Calculated properties

vdW-DF3-opt2 run on NbPdSi [P-62m] finished: calculated bandgap energy = 0.00 eV
mBEEF run on Sr₂Ru₄Si₂AsP [Amm2], -3% axial strain in the [010] direction finished: calculated bandgap energy = 0.00 eV
PBEsol run on Fe3N2 [I4/mmm], +1.5% uniaxial strain along [100], other dimensions held (remark: not the ground state) finished: calculated bandgap energy = 0.00 eV
PBE0-1/3 run on Al₂PAs [P4̄m2], under 2 GPa pressure finished: calculated bandgap energy = 3.00 eV
AM05 run on CaTe [P6₃/mmc] finished: calculated bandgap energy = 1.67 eV [experiment: CaTe (Fm-3m): optical gap = 4.1 eV]
HSE06 run on AgRhSe₂ [R3m], with the lattice vectors of KRhSe₂ finished: calculated bandgap energy = 0.61 eV
vdW-DF3-opt2 run on Sn₂S₃Se [P3̄m1] finished: calculated bandgap energy = 1.11 eV
r²SCAN run on Ga₅P₄As [I4̄m2] finished: calculated bandgap energy = 1.74 eV [experiment: Ga5P4As (alloy, F-43m): band gap = 2.2 eV (300 K)]
HSE06 run on Zn₅S₂Se₃ [Imm2], +2.4% axial strain in the [010] direction finished: calculated bandgap energy = 2.60 eV [experiment: ZnS0.4Se0.6 (alloy, F-43m): band gap = 2.83 eV (film, optical transmittance)]
HISS run on CsKCaBrI3 [Imm2] finished: calculated bandgap energy = 5.13 eV
HSE06 run on CsK₂RhCl₆ [R3̄], under 6 GPa pressure finished: calculated bandgap energy = 3.63 eV
HSE06 run on Lu₂Si₂O₇ [C2/m], under 16 GPa pressure finished: calculated bandgap energy = 6.71 eV [experiment: Lu2Si2O7 (C2/m) at ambient pressure: optical gap = 7.15 eV (10 K, exciton peak in synchrotron VUV luminescence excitation)]
HSE06 run on zinc-blende InSb [F-43m] finished: calculated bandgap energy = 0.34 eV [experiment: band gap = 0.18 eV (zincblende, 298 K)]
GW (G0W0@r²SCAN) run on B₇N₄P₃ [I4̄m2] finished: calculated bandgap energy = 1.73 eV
HSE06 run on LiYSe2 [P4/mmm], on the lattice of LiYS2 finished: calculated bandgap energy = 0.72 eV
HISS run on Ga5P4Sb [I-4m2] finished: calculated bandgap energy = 1.72 eV
HSE06 run on SnGePAs [R3m] finished: calculated bandgap energy = 0.00 eV
LDA run on Zn₃Al [C2/m], +2% (010) biaxial strain finished: calculated bandgap energy = 0.00 eV
r²SCAN run on InGa3PSb3 [P3m1], +2% uniaxial strain along [0001], other dimensions held finished: calculated bandgap energy = 0.00 eV
HISS+SOC run on Pb₆STe₅ [P3̄m1] finished: calculated bandgap energy = 0.24 eV
HISS run on WMoTiC₃ [P6̄] finished: calculated bandgap energy = 0.00 eV
HSE06 run on Zn3Al2O6 [R3m], on the lattice of Zn3Ga2O6 finished: calculated bandgap energy = 3.39 eV
rSCAN run on RbCdP [P4/nmm] finished: calculated bandgap energy = 0.89 eV
DD-r²SCANH run on Hf₃SnO₈ [Immm] finished: calculated bandgap energy = 5.51 eV
HSE06 run on Fr2KScI6 [Fm-3m], on the lattice of Fr2KYI6 finished: calculated bandgap energy = 3.53 eV
PBEsol run on KIF₂ [P6₃/mmc], +1.5% (101̄0) biaxial strain finished: calculated bandgap energy = 1.52 eV
HSE06 run on Rh₃Cu₆In₂Sn [C2/m] finished: calculated bandgap energy = 0.00 eV
PBEsol run on SrNiSi2 [R-3m] finished: calculated bandgap energy = 0.00 eV
DD-RSH-CAM run on InGaAlN₃ [Cm] finished: calculated bandgap energy = 2.73 eV
PBEsol run on Cd₃Zn₂Al [Cmmm] finished: calculated bandgap energy = 0.00 eV
HSE06 run on Ga2Se2Te [Immm] finished: calculated bandgap energy = 0.00 eV
HSE06 run on BaSrCuGe [R3m] finished: calculated bandgap energy = 0.00 eV